- SnCuNi2 (F-43m), at 4.5 GPa: r2SCAN lattice constant a 5.882 Å, density 9.778 g/cm³, mean distance to the nearest neighbour 2.547 Å, shortest distance from Ni to its first shell of neighbours 2.547 Å, longest distance from Ni to its first shell of neighbours 2.547 Å, change in volume -2.531 %
- CdSb-type zinc monoarsenide, +1.2% uniaxial strain along [010]: PBE lattice constant a 5.713 Å, lattice constant b 7.412 Å, lattice constant c 7.621 Å, density 5.775 g/cm³, mean distance to the nearest neighbour 2.486 Å, shortest distance from As to its first shell of neighbours 2.464 Å; vs experiment: ZnAs (Pbca): a = 5.677, b = 7.28, c = 7.559 Å (X-ray diffraction, on the paper's own axes)
- AlGaIn2O6 (Cm), -1.2% biaxial strain in the (100) plane: r2SCAN lattice constant a 12.45 Å, lattice constant b 3.158 Å, lattice constant c 5.876 Å, density 6.101 g/cm³, mean distance to the nearest neighbour 1.911 Å, shortest distance from Al to its first shell of neighbours 1.759 Å
- Ta2Pt3Se8 (Pbam), -1% biaxial strain in the (001) plane: PBEsol lattice constant a 10.74 Å, lattice constant b 14.88 Å, lattice constant c 3.563 Å, density 9.208 g/cm³, mean distance to the nearest neighbour 2.473 Å, shortest distance from Pt to its first shell of neighbours 2.423 Å
- PbSnPBi (R3m): PBE lattice constant a 4.885 Å, lattice constant c 20.26 Å, density 6.731 g/cm³, mean distance to the nearest neighbour 2.809 Å, shortest distance from Sn to its first shell of neighbours 2.824 Å, longest distance from Sn to its first shell of neighbours 3.046 Å
- NbTaN2 (P4/mmm): PBE lattice constant a 3.123 Å, lattice constant c 4.422 Å, density 11.62 g/cm³, mean distance to the nearest neighbour 2.208 Å
- W2Si3C5 (R3m), +2% uniaxial strain along [0001]: PBEsol lattice constant a 3.083 Å, lattice constant c 41.45 Å, density 7.478 g/cm³, mean distance to the nearest neighbour 1.933 Å, shortest distance from C to its first shell of neighbours 1.884 Å, longest distance from C to its first shell of neighbours 2.126 Å
- NiAs-type PtSn (P63/mmc): PBEsol lattice constant a 4.125 Å, lattice constant c 5.441 Å, density 13.00 g/cm³, mean distance to the nearest neighbour 2.731 Å, shortest distance from Sn to its first shell of neighbours 2.743 Å, longest distance from Sn to its first shell of neighbours 2.743 Å; vs experiment: a = 4.111, c = 5.446 Å (niggliite), density = 13.18 g/cm³ (niggliite, nickeline group)
- PbSrSiGeO6 (Pmmm), +3% biaxial strain in the (001) plane: PBEsol lattice constant a 3.879 Å, lattice constant b 5.448 Å, lattice constant c 5.232 Å, density 7.382 g/cm³, mean distance to the nearest neighbour 2.020 Å, shortest distance from O to its first shell of neighbours 1.829 Å
- Ga3P2As (P3m1): PBEsol lattice constant a 3.896 Å, lattice constant c 9.544 Å, density 4.580 g/cm³, mean distance to the nearest neighbour 2.367 Å
- VNi3Li3O8 (R-3m): PBE+U lattice constant a 5.864 Å, lattice constant c 14.52 Å
- TiCrN2 (P4/mmm), +1.2% uniaxial strain along [001]: PBEsol lattice constant a 2.935 Å, lattice constant c 4.181 Å, density 5.896 g/cm³, mean distance to the nearest neighbour 2.075 Å, shortest distance from Ti to its first shell of neighbours 2.075 Å, longest distance from Ti to its first shell of neighbours 2.091 Å
- PrNi2Sb2 (I4/mmm), at 1.5 GPa: PBE (remark: not the ground state) lattice constant a 4.331 Å, lattice constant c 10.79 Å, density 8.232 g/cm³, mean distance to the nearest neighbour 2.677 Å, shortest distance from Pr to its first shell of neighbours 3.389 Å, longest distance from Pr to its first shell of neighbours 3.460 Å
- Mg3H4O5 (P-3m1): PBE+D3(BJ) lattice constant a 3.090 Å, lattice constant c 11.88 Å, density 2.653 g/cm³, mean distance to the nearest neighbour 1.344 Å, shortest distance from O to its first shell of neighbours 0.969 Å, longest distance from O to its first shell of neighbours 2.157 Å
- Ti5NbC2N2 (C2): r2SCAN lattice constant a 9.107 Å, lattice constant b 5.290 Å, lattice constant c 5.761 Å, density 5.424 g/cm³, mean distance to the nearest neighbour 2.100 Å, β of the conventional cell 122.0 °
- NaKNiF4 (I4mm), +1.2% biaxial strain in the (001) plane: PBEsol lattice constant a 4.004 Å, lattice constant c 12.28 Å, density 3.320 g/cm³, mean distance to the nearest neighbour 2.104 Å, shortest distance from Na to its first shell of neighbours 2.388 Å, longest distance from Na to its first shell of neighbours 2.838 Å
- Fe3Ru3La2Si4 (P2/m), -0.5% uniaxial strain along [010]: PBEsol lattice constant a 5.293 Å, lattice constant b 7.175 Å, lattice constant c 5.443 Å, density 7.776 g/cm³, mean distance to the nearest neighbour 2.477 Å, shortest distance from La to its first shell of neighbours 3.132 Å
- Ni2CoGeSi2 (Pm): PBEsol lattice constant a 4.728 Å, lattice constant b 3.203 Å, lattice constant c 9.249 Å, density 7.236 g/cm³, mean distance to the nearest neighbour 2.329 Å, β of the conventional cell 90.02 °
- Nd2MnGe2P (Pnnm): PBE lattice constant a 11.07 Å, lattice constant b 11.34 Å, lattice constant c 4.045 Å
- magnesium metagermanate (R32), at 8 GPa: PBE lattice constant a 4.990 Å, lattice constant c 13.32 Å, density 5.027 g/cm³, mean distance to the nearest neighbour 1.929 Å, shortest distance from Mg to its first shell of neighbours 1.966 Å, longest distance from Mg to its first shell of neighbours 2.159 Å; vs experiment: MgGeO3 (ilmenite, R-3) at ambient pressure: density = 4.97 g/cm³
- InAlO3 (R3c), -0.8% biaxial strain in the (0001) plane: PBEsol lattice constant a 5.109 Å, lattice constant c 13.42 Å, density 6.234 g/cm³, mean distance to the nearest neighbour 1.927 Å, shortest distance from In to its first shell of neighbours 2.096 Å, longest distance from In to its first shell of neighbours 2.278 Å
- In5Te3S2 (I4/mmm): PBEsol lattice constant a 4.230 Å, lattice constant c 29.69 Å, density 6.383 g/cm³, mean distance to the nearest neighbour 2.844 Å, shortest distance from In to its first shell of neighbours 2.652 Å
- SnPbO2 (P4mm): rev-vdW-DF2 lattice constant a 3.921 Å, lattice constant c 4.935 Å, density 7.833 g/cm³, mean distance to the nearest neighbour 2.259 Å
- Al2GaInN4 (P-42m), +0.5% biaxial strain in the (001) plane: PBEsol lattice constant a 4.585 Å, lattice constant c 4.519 Å, density 5.149 g/cm³, mean distance to the nearest neighbour 1.947 Å, shortest distance from Al to its first shell of neighbours 1.916 Å, longest distance from Al to its first shell of neighbours 1.916 Å